DFT results

According to PBEsol, 3C-gallium phosphide has a volume of 20.1 Å³ per atom. Measurements on GaP (F-43m) find a volume of 20.24 Å³/atom (diffraction).
At the r2SCAN+rVV10 level, δ-HAlO$_2$ (Pmn2$_1$) (biaxial ε$_∥$ = -1.5%, (001) plane) shows a volume of 6.8 Å³ per atom. In experiments on unstrained HAlO2 (Pmn21), the volume is 7.05 Å³/atom (diffraction).
At the rev-vdW-DF2 level, GaAlO3 (R3m) shows a volume of 10.3 Å³ per atom.
At the PBE level, cubic BaF2 (Fm-3m) (-1.5% uniaxial strain along [110]) shows a volume of 19.8 Å³ per atom. In the lab, unstrained BaF2 (Fm-3m) shows a volume of 19.86 Å³/atom (diffraction).
According to PET-OMAD-S (machine-learned potential), 4H-zinc sulfide (P6$_3$mc) has a volume of 19.2 Å³ per atom. Measurements on it find a volume of 19.81 Å³/atom (4-layer polytype, diffraction).
At the GFN1-xTB (tight binding) level, GaAlP2 (P3m1) shows a volume of 21.9 Å³ per atom.
At the WC level, RbO$_3$Br (R3m) (biaxial ε$_∥$ = -1%, (0001) plane) shows a volume of 17.8 Å³ per atom.
At the PET-OMAD-S (machine-learned potential) level, CaCd$_2$As$_2$ (P$\bar{3}$m1) shows a volume of 23.5 Å³ per atom. Measurements on CaCd2As2 (P-3m1) find a volume of 23.99 Å³/atom (diffraction).